First-principles data

Lu3YO6 (Ia-3) / HSE06 hybrid DFT / calculated band gap: 5.53 eV
La3Cu9Zn2 (Immm) / r2SCAN meta-GGA / shear modulus: 25 GPa / Young's modulus: 68 GPa
Cd3Ga2Si2As2P2S4 (P2), gap: HSE06, wavelength: 532, thickness: 500 / r2SCAN meta-GGA / calculated Kane energy of the transition across the least direct gap: 1.68 eV
Na4(CN)2(CN2) (I-42d) / r2SCAN meta-GGA (remark: without LO-TO splitting) / highest zone-center phonon frequency: 2138 cm-1
delafossite YCuO2 (R-3m) / r2SCAN meta-GGA / lattice thermal conductivity along a at 300 K by the Boltzmann equation in r2SCAN: 18.04 W/(m K) / lattice thermal conductivity along b at 300 K by the Boltzmann equation in r2SCAN: 18.04 W/(m K) / lattice thermal conductivity along c at 300 K by the Boltzmann equation in r2SCAN: 24.83 W/(m K) / free path beyond which half of the heat is carried at 300 K by the Boltzmann equation in r2SCAN: 136.9 nm / mean lattice thermal conductivity with one isotope of each element at 300 K by the Boltzmann equation in r2SCAN: 20.65 W/(m K) / share of the heat-carrying phonons' scattering that is by four-phonon collisions at 300 K by the Boltzmann equation in r2SCAN: 15.0 %
LiMg2SbP (P3m1) / r2SCAN, for the best-conducting or the mean polarisation / energy of the lowest plasmon for the best-conducting or the mean polarisation: 2.00 eV
CaMg2Bi2 (P-3m1) / r2SCAN+rVV10 / volume: 29.7 Å³/atom; vs experiment: volume = 29.76 Å³/atom (diffraction)
Ge4SiO4Te2Se4 (I-4) / r2SCAN with the gap of HSE06, with independent particles / film's extinction coefficient k at 193 nm: 1.38 / film's refractive index n at 193 nm: 2.30
Cs2Hg2ZnTe4 (Ibam), temperature: 300 / Boltzmann equation in r2SCAN+rVV10 / mean width of the phonons, as a share of their frequency, at 300 K by the Boltzmann equation in r2SCAN: 26.07 %
YNi2InO7 (Imma), temperature: 300 / r2SCAN+U / lattice thermal conductivity in its best direction at 300 K by the Boltzmann equation in r2SCAN+U: 4.59 W/(m K) / mean lattice thermal conductivity with one isotope of each element at 300 K by the Boltzmann equation in r2SCAN+U: 4.35 W/(m K) / share of the heat-carrying phonons' scattering that is by four-phonon collisions at 300 K by the Boltzmann equation in r2SCAN+U: 18.6 % / free path beyond which half of the heat is carried at 300 K by the Boltzmann equation in r2SCAN+U: 15.3 nm / lattice thermal conductivity along a at 300 K by the Boltzmann equation in r2SCAN+U: 4.18 W/(m K) / lattice thermal conductivity along b at 300 K by the Boltzmann equation in r2SCAN+U: 4.59 W/(m K)
VWO5 (P-1) / r2SCAN+U / bulk modulus: 127 GPa
ordered Ta0.5Nb0.5OI2 (P1) / G0W0 from r2SCAN (with r2SCAN's spin-orbit coupling added) / calculated least direct gap by G0W0 with spin-orbit coupling: 1.86 eV / calculated excess of the least direct gap over the band gap by G0W0 with spin-orbit coupling: 0.09 eV